* cubic perovskite PbSnO3 (Pm-3m): GW (G0W0 from LDA) computed smallest direct gap 3.509 eV [expt.: PbSnO3 (Fd-3m): band gap 2.8 eV (powder, UV-vis diffuse reflectance)]
* Sc2AlN3 (I-4m2): GW (G0W0 from PBE) computed band gap 3.2 eV
* Au2BiSbSe4 (Cc), at the lattice parameters of Au2BiSbS4: r2SCAN+rVV10 computed smallest direct gap 1.165 eV
* Mg4GeSiO8 (P3m1), -1.6% uniaxial strain along [0001]: r²SCAN hole mass (harmonic mean over directions) 3.575 m_e, energy relative to the unstrained cell 2.908 meV/atom, uniaxial stress, positive in tension -5.185 GPa